{"compound": "rock-salt TiC", "space_group": "#225", "method": "PET-OMat-S (machine-learned potential)", "heat of formation [eV/atom]": -0.87, "measured": "formation enthalpy = -43.9 kcal/mol, or -0.952 eV/atom (cubic face-centered)"}
{"compound": "AsTe3", "space_group": "#160", "method": "PET-OMat-S (machine-learned potential)", "heat of formation [eV/atom]": 0.11}
{"compound": "BiPb2YO6", "space_group": "#225", "method": "PBE", "heat of formation [eV/atom]": -1.56}
{"compound": "In2PSb", "space_group": "P3m1", "system": "P3m1 order with 38% unlike pairs", "method": "r2SCAN", "heat of formation [eV/atom]": -0.24}
{"compound": "InAgCs2Cl6", "space_group": "#123", "method": "PBEsol", "heat of formation [eV/atom]": -1.39}
{"compound": "ordered GaSn0.75Si0.25", "space_group": "#121", "method": "RPBE", "remark": "doubtful: it includes the strain energy of another functional's geometry", "heat of formation [eV/atom]": 0.17}
{"compound": "Ga7InSe4S4", "space_group": "#8", "method": "PET-OMAD-S+D3(BJ) (machine-learned potential)", "heat of formation [eV/atom]": -0.59}
{"compound": "L12 Ag3Au", "method": "rSCAN", "heat of formation [eV/atom]": -0.06}
{"compound": "β-Sn3N4", "method": "PBE", "heat of formation [eV/atom]": 0.43}
{"compound": "TiZrPb2O6", "space_group": "#99", "method": "PBEsol", "heat of formation [eV/atom]": -2.49}
{"compound": "GeSi2", "space_group": "#156", "method": "LDA", "heat of formation [eV/atom]": 0.02}
{"compound": "Y2Ge2Te5", "space_group": "#164", "method": "rVV10", "heat of formation [eV/atom]": -0.77}
{"compound": "MoCo2", "space_group": "Fd-3m", "method": "r2SCAN", "remark": "doubtful: it includes the strain energy of another functional's geometry", "heat of formation [eV/atom]": 0.06}
{"compound": "Cr3Si", "space_group": "Fm-3m", "method": "r2SCAN", "remark": "doubtful: it includes the strain energy of another functional's geometry", "heat of formation [eV/atom]": -0.08, "measured": "Cr3Si (A15, Pm-3n): formation enthalpy = -138.1 kJ/mol"}
{"compound": "ZnCTe2", "space_group": "#160", "method": "PET-OMAD-S (machine-learned potential)", "remark": "doubtful: it includes the strain energy of another functional's geometry", "heat of formation [eV/atom]": 0.69}
{"compound": "VGaO4", "space_group": "#65", "method": "PBE", "heat of formation [eV/atom]": -1.99}
{"compound": "CuCoHf4", "space_group": "#12", "method": "PBE", "heat of formation [eV/atom]": -0.19}
{"compound": "EuPt2B", "space_group": "P6222", "method": "PBE+U", "heat of formation [eV/atom]": -0.72}
{"compound": "Ga2InBP4", "space_group": "#156", "system": "P3m1 configuration, 30% heteroatomic pairs", "method": "PET-MAD-S 1.6 (machine-learned potential)", "heat of formation [eV/atom]": -0.21}
{"compound": "ordered GeSe0.75S0.25", "space_group": "#2", "method": "r2SCAN", "remark": "doubtful: it includes the strain energy of another functional's geometry", "heat of formation [eV/atom]": -0.20}
{"compound": "Sn2Cu3Ni3", "space_group": "#25", "method": "LDA", "heat of formation [eV/atom]": -0.13}
{"compound": "AlCoNaF6", "space_group": "#150", "method": "PBE+U", "heat of formation [eV/atom]": -3.18}
{"compound": "SnTiNi4O8", "space_group": "#216", "method": "RPBE", "remark": "not the ground state; doubtful: it includes the strain energy of another functional's geometry", "heat of formation [eV/atom]": -1.23}
{"compound": "Ge3Si3N8", "space_group": "Pm", "method": "PET-MAD-S 1.6 (machine-learned potential)", "heat of formation [eV/atom]": -0.74}
{"compound": "Pb5C4Ge", "space_group": "#44", "method": "r2SCAN", "heat of formation [eV/atom]": 1.21}
{"compound": "GeS2", "space_group": "#136", "method": "PBE", "remark": "doubtful: it includes the strain energy of another functional's geometry", "heat of formation [eV/atom]": 0.01, "measured": "GeS2 (P21/c): formation enthalpy = -125 kJ/mol (at 298 K, by fluorine bomb calorimetry)"}
{"compound": "ZrHfPb2O6", "space_group": "#123", "method": "PBE", "remark": "doubtful: it includes the strain energy of another functional's geometry", "heat of formation [eV/atom]": -2.52}
{"compound": "BiSbTe2", "space_group": "#156", "method": "PET-OMat-S+D3(BJ) (machine-learned potential)", "heat of formation [eV/atom]": -0.16}
{"compound": "AgNaSe", "space_group": "#129", "method": "rev-vdW-DF2", "heat of formation [eV/atom]": -0.52}
{"compound": "NiCoGeSi", "space_group": "#6", "method": "LAK", "remark": "doubtful: it includes the strain energy of another functional's geometry", "heat of formation [eV/atom]": -0.10}
{"compound": "Fe3Mn2", "space_group": "#69", "method": "MACE-MPA-0 (machine-learned potential)", "heat of formation [eV/atom]": 0.06}
{"compound": "maricite-type VAgMgO4", "method": "PBE+U", "heat of formation [eV/atom]": -2.17}